DFT results

We ran PW91 on LiMg<sub>2</sub> [P6<sub>3</sub>/mmc] (+2% uniaxial strain along [0001]) and found that its cell volume per atom is 22.2 Å³/atom.

When MgZrTiO<sub>5</sub> [Amm2] is calculated with rigid-ion Morse (force field), the cell volume per atom is 12.8 Å³/atom.

When CdPb3S2Te2 [Cmm2] is calculated with DFT-PBEsol, the cell volume per atom is 28.3 Å³/atom.

When Sr<sub>2</sub>ZrNbO<sub>6</sub> [P4/mmm] (at 3 GPa) is calculated with PET-MAD-S 1.6 (machine-learned potential), the cell volume per atom is 13.5 Å³/atom.

When InGa5P3As3 [P3m1] (at 3 GPa) is calculated with PET-OMat-S+D3(BJ) (machine-learned potential), the cell volume per atom is 21.6 Å³/atom.

We ran DFT (r2SCAN) on ordered In<sub>0.75</sub>Ga<sub>0.25</sub>N [Pc] and found that its cell volume per atom is 14.5 Å³/atom.

We ran MACE-MPA-0 (machine-learned potential) on Ga<sub>3</sub>AsSb<sub>2</sub> [I-4m2] and found that its cell volume per atom is 27.7 Å³/atom.

We ran DFT-PBEsol on MgNd [P4/mmm] (+1% biaxial strain in the (001) plane) (remark: doubtful: the cell may not be fully relaxed) and found that its cell volume per atom is 29.3 Å³/atom. In the lab, unstrained MgNd (Pm-3m) shows a volume of 28.76 Å³/atom (diffraction).

We ran DFT-PBEsol on hexagonal MnTe (spins ferromagnetic) and found that its cell volume per atom is 20.4 Å³/atom. In experiments on MnTe (P63/mmc), the volume is 25.08 Å³/atom (diffraction).

We ran DFT (r2SCAN) on ordered NiGe<sub>0.5</sub>Si<sub>0.5</sub> [P2<sub>1</sub>/c] and found that its cell volume per atom is 12.6 Å³/atom.

We ran MACE-MPA-0 (machine-learned potential) on CoPtPd<sub>2</sub>Si<sub>4</sub> [Pm] (-1% uniaxial strain along [010]) and found that its cell volume per atom is 14.1 Å³/atom.

We ran PBE+U on V5Ag7O12 [C2] and found that its cell volume per atom is 12.3 Å³/atom.

We ran DFT (LDA) on LaB<sub>2</sub> [I4/mmm] and found that its cell volume per atom is 17.8 Å³/atom.

When SiO<sub>2</sub> [Pccn] (+0.8% biaxial strain in the (100) plane) is calculated with MACE-MPA-0 (machine-learned potential), the cell volume per atom is 14.1 Å³/atom. In the lab, unstrained SiO2 (P3221) shows a volume of 12.56 Å³/atom (298 K, diffraction).

When AlCl3 [C2/m, #12] is calculated with PET-MAD-S 1.6+D3(BJ) (machine-learned potential), the cell volume per atom is 22.1 Å³/atom. In the lab, it shows a volume of 22.09 Å³/atom (diffraction).

When Pb2TiSnO6 [P4/mmm] (P4/mmm order with 67% unlike pairs) is calculated with DFT-PBEsol, the cell volume per atom is 12.8 Å³/atom.

We ran r²SCAN+D3(BJ) on K2NaAsCl6 [Fm-3m] and found that its cell volume per atom is 26.6 Å³/atom.

When CoIrAl2 [P4/mmm] is calculated with DFT-PBE, the cell volume per atom is 12.7 Å³/atom.

We ran DFT-PBEsol on LaIr2 [Fd-3m] and found that its cell volume per atom is 18.6 Å³/atom. Measurements on LaIr2 (Fd-3m) find a volume of 18.92 Å³/atom (diffraction).

When BaAg<sub>5</sub> [P6/mmm] is calculated with DFT (r2SCAN), the cell volume per atom is 22.7 Å³/atom. Experimentally, BaAg5 (P6/mmm) has a volume of 22.42 Å³/atom (diffraction).

When TaTe<sub>2</sub> [R-3m] is calculated with PBE+D3(BJ), the cell volume per atom is 25.9 Å³/atom. In experiments on TaTe2 (C2/m), the volume is 26.32 Å³/atom (diffraction).

We ran GFN1-xTB (tight binding) on Ga3PAs2 [Cm] (Cm order) and found that its cell volume per atom is 23.5 Å³/atom.

We ran DFT (LDA) on PbSn [R-3m] and found that its cell volume per atom is 28.0 Å³/atom.

When Ag<sub>4</sub>VO<sub>4</sub> [I-4] is calculated with PET-OMat-S (machine-learned potential), the cell volume per atom is 15.4 Å³/atom.